- Cd4ZnSe5 (space group Cm): PBEsol density 5.643 g/cm³, mean distance to the nearest neighbour 2.554 Å, lattice constant a 14.03 Å, lattice constant b 4.221 Å, lattice constant c 10.37 Å, β of the conventional cell 119.3 °
- Y2MgSe4 (space group Fd-3m): PBE density 4.327 g/cm³, mean distance to the nearest neighbour 2.691 Å, lattice constant a 11.67 Å, mean distance from Mg to its 4 nearest neighbours 2.621 Å [expt.: a = 11.571 Å (powder XRD)]
- Sn₂GeN₄ (space group P2₁/m, monoclinic): r²SCAN density 5.723 g/cm³, mean distance to the nearest neighbour 1.920 Å, lattice constant a 8.539 Å, lattice constant b 3.309 Å, lattice constant c 8.608 Å, β of the conventional cell 119.1 °
- Al3GaN4 (space group P-43m): PBEsol density 4.010 g/cm³, mean distance to the nearest neighbour 1.902 Å, lattice constant a 4.407 Å, mean distance from Ga to its 4 nearest neighbours 1.949 Å, mean distance from Al to its 4 nearest neighbours 1.895 Å
- Ba3SiO5 (space group I4/mcm): PBEsol density 5.907 g/cm³, mean distance to the nearest neighbour 2.110 Å, lattice constant a 7.218 Å, lattice constant c 11.22 Å, mean distance from Si to its 4 nearest neighbours 1.650 Å [expt.: a = 7.302, c = 11.218 Å (diffraction)]
- Sc₆TaNbO₁₄ (space group C2, monoclinic): r²SCAN density 4.948 g/cm³, mean distance to the nearest neighbour 2.020 Å, lattice constant a 10.03 Å, lattice constant b 7.241 Å, lattice constant c 7.091 Å, β of the conventional cell 90.08 °
- RuPtPd₄Bi₆ (space group R3̄, rhombohedral): PBEsol density 12.49 g/cm³, mean distance to the nearest neighbour 2.757 Å, lattice constant a 7.376 Å, lattice constant c 16.73 Å, mean distance from Pt to its 8 nearest neighbours 2.841 Å, mean distance from Ru to its 8 nearest neighbours 2.785 Å
- CoTc (space group P4/mmm, tetragonal): PBE density 10.56 g/cm³, mean distance to the nearest neighbour 2.572 Å, mean distance from Tc to its 12 nearest neighbours 2.593 Å, mean distance from Co to its 12 nearest neighbours 2.593 Å
- InGaAsP (space group I2₁2₁2₁, orthorhombic): PBEsol density 5.038 g/cm³, mean distance to the nearest neighbour 2.444 Å, lattice constant a 5.748 Å, lattice constant b 5.752 Å, lattice constant c 11.58 Å, mean distance from As to its 4 nearest neighbours 2.539 Å
- Cs₂Pt₃Se₄ (space group Fmmm, orthorhombic): r²SCAN density 7.186 g/cm³, mean distance to the nearest neighbour 2.778 Å, lattice constant a 6.683 Å, lattice constant b 11.44 Å, lattice constant c 14.11 Å, mean distance from Pt to its 4 nearest neighbours 2.477 Å
- Na₄Ag₂SbAs (space group Amm2, orthorhombic): PBE density 4.158 g/cm³, mean distance to the nearest neighbour 2.866 Å, lattice constant a 5.769 Å, lattice constant b 9.125 Å, lattice constant c 7.653 Å, mean distance from Sb to its 2 nearest neighbours 2.722 Å
- Ga3AlAs3N (space group Pm): PBEsol density 5.092 g/cm³, mean distance to the nearest neighbour 2.190 Å, lattice constant a 6.203 Å, lattice constant b 3.790 Å, lattice constant c 6.589 Å, β of the conventional cell 90.48 °